{"compound": "D023-Ga3Zr", "method": "anisotropic Eliashberg theory in r²SCAN", "superconducting temperature by anisotropic Eliashberg theory in r2SCAN, with any correction for spin-orbit coupling [K]": 0.0}
{"compound": "Sn2Pd9Ta", "space_group": "P4/mmm", "method": "the Boltzmann equation for a metal (r²SCAN, scaled by Ziman's formula, with PBEsol's spin-orbit correction)", "phonon-limited resistivity at 77 K by Ziman's formula in r2SCAN, with any correction for spin-orbit coupling [μΩ cm]": 7.16}
{"compound": "Zn2BaO3", "space_group": "Pna21", "method": "r²SCAN", "magnetic moment [μB/atom]": 0.00}
{"compound": "In4IrBa", "space_group": "Pmma", "method": "r²SCAN", "width of the hyperbolic range of photon energy [eV]": 0.00, "chroma C*": 5, "lightness L*": 82, "redness a*": 0.00, "yellowness b*": 4, "least plasma energy over polarisations [eV]": 2.81}
{"compound": "HfSc3Si8(102) surface", "space_group": "Pmm2", "method": "r²SCAN", "surface energy [J/m2]": 1.43}
{"compound": "Ir6Ba5O18", "space_group": "Im-3", "method": "r²SCAN", "shear modulus [GPa]": 52, "Young's modulus [GPa]": 135}
{"compound": "V2Mg2CuO8", "space_group": "P21/c", "method": "r²SCAN", "density [g/cm³]": 3.95, "energy above competing phases [meV/atom]": 8, "cohesive energy [eV/atom]": 5.49}
{"compound": "Ti3Sr2O8", "space_group": "Pmmn", "method": "DD-r²SCANH with spin-orbit coupling", "theoretical band gap [eV]": 4.19}
{"compound": "ScGd3O6(110) surface", "space_group": "Cmc21", "method": "r²SCAN", "ionization potential [eV]": 5.33}
{"compound": "Sb2TeS2", "space_group": "C2/m", "method": "r²SCAN+rVV10", "formation energy [eV/atom]": -0.22}
{"compound": "CdSiAsP", "space_group": "I212121", "method": "strained cells' stresses (r²SCAN)", "longitudinal modulus, as AMSET was given it [GPa]": 127}
{"compound": "Nb4TaC4", "space_group": "C2/m", "method": "r²SCAN+rVV10", "volume [Å³/atom]": 12.2}
{"compound": "SmNiGa", "space_group": "P-62m", "system": "element: Ni", "method": "r²SCAN, harmonic", "root-mean-square displacement of Ni along one axis at 298 K by r2SCAN [Å]": 0.098}
{"compound": "IrTi5", "space_group": "Cmmm", "method": "r²SCAN+D4", "share of sunlight that a flat surface absorbs [%]": 41}
{"compound": "Al6Fe6Tb", "space_group": "Immm", "method": "r²SCAN", "bulk modulus [GPa]": 121}
{"compound": "Ti2Re", "space_group": "P-3m1", "system": "(01-11) surface", "method": "r²SCAN", "work function [eV]": 4.52}
{"compound": "Tm4S3", "space_group": "Cmmm", "method": "r²SCAN", "resistivity at 300 K of a square wire 8 nm wide in r2SCAN, with any correction for spin-orbit coupling [μΩ cm]": 59.9, "Drude lifetime of the electrons at 300 K in r2SCAN, with any correction for spin-orbit coupling [fs]": 9.9, "phonon-limited resistivity at 77 K by Ziman's formula in r2SCAN, with any correction for spin-orbit coupling [μΩ cm]": 7.97, "plasma energy in r2SCAN, with any correction for spin-orbit coupling [eV]": 3.38, "rise of the phonon-limited resistivity with temperature at 300 K [% per K]": 0.358, "ratio of the highest to the lowest resistivity by direction in r2SCAN, with any correction for spin-orbit coupling": 1.38}
{"compound": "PdSrTeO6", "space_group": "P-31c", "system": "temperature: 300", "method": "Boltzmann equation in r²SCAN+rVV10", "mean lattice thermal conductivity at 300 K by the Boltzmann equation in r2SCAN [W/(m K)]": 9.41, "lattice thermal conductivity in its worst direction at 300 K by the Boltzmann equation in r2SCAN [W/(m K)]": 4.85, "ratio of the best direction's lattice thermal conductivity to the worst's at 300 K by the Boltzmann equation in r2SCAN": 2.41, "mean width of the phonons, as a share of their frequency, at 300 K by the Boltzmann equation in r2SCAN [%]": 0.79, "share of the lattice thermal conductivity that is tunnelling between modes at 300 K by the Boltzmann equation in r2SCAN [%]": 2.40}
{"compound": "FeTiO3 (iron(II) titanate)", "space_group": "Cc", "method": "r²SCAN+U", "theoretical Kane energy of the transition across the least direct gap [eV]": 0.05, "theoretical height of the onset of absorption above the band gap [eV]": 0.07, "birefringence at 589 nm": 0.179, "refractive index at 589 nm": 2.58, "observed": "FeTiO3 (ilmenite, R-3): refractive index = 2.7 (at 589 nm, in the basal plane)"}
{"compound": "Ti3CoSe6", "space_group": "R-3", "method": "r²SCAN", "volume [Å³/atom]": 19.9}
{"compound": "Sc4MnSe7", "space_group": "Cm", "method": "r²SCAN", "shear modulus [GPa]": 35, "Young's modulus [GPa]": 91}
{"compound": "HgIn2Se4 (mercury indium selenide)", "space_group": "I-4", "method": "HSE06 with spin-orbit coupling", "theoretical band gap [eV]": 1.30, "observed": "band gap = 1.58 eV (experimental column of Table 2)"}
{"compound": "PtFe3", "space_group": "Fm-3m", "method": "GGA-PBEsol", "mean spin polarisation of a current that phonons alone scatter [%]": 92, "largest spin polarisation along any direction of a current that phonons alone scatter [%]": 92, "size of the mean spin polarisation of a current that phonons alone scatter [%]": 92, "phonon-limited resistivity at 300 K along the best direction [μΩ cm]": 3.67}
{"compound": "CeSnPN", "space_group": "R-3m", "method": "r²SCAN+rVV10", "volume [Å³/atom]": 21.1}
{"compound": "Al8Fe3", "space_group": "C2/c", "method": "r²SCAN", "density [g/cm³]": 4.27, "energy above competing phases [meV/atom]": 10, "cohesive energy [eV/atom]": 4.11, "states at Fermi level [per eV per atom]": 0.25}
{"compound": "Pd13Te2", "space_group": "C2/m", "method": "r²SCAN", "volume [Å³/atom]": 15.8}
{"compound": "Rh4Ca3Ge4", "space_group": "Immm", "method": "r²SCAN", "formation energy [eV/atom]": -0.80}
{"compound": "La2S3 (lanthanum sulfide)", "space_group": "Pnma", "method": "r²SCAN", "volume [Å³/atom]": 25.3, "observed": "volume = 25.78 Å³/atom (diffraction)"}
{"compound": "Sr3Pd2Au3", "space_group": "P-62m", "method": "r²SCAN", "magnetic moment [μB/atom]": 0.00}
{"compound": "In2HgGeAs4(102) surface", "space_group": "I-42m", "method": "r²SCAN+rVV10", "surface energy [J/m2]": 0.66}
{"compound": "La3SCl3", "space_group": "Pm-3m", "method": "r²SCAN+rVV10", "formation energy [eV/atom]": -2.29}
{"compound": "In11S16", "space_group": "P-4m2", "method": "r²SCAN+rVV10", "density [g/cm³]": 4.63, "energy above competing phases [meV/atom]": 16, "cohesive energy [eV/atom]": 3.64, "states at Fermi level [per eV per atom]": 0.14}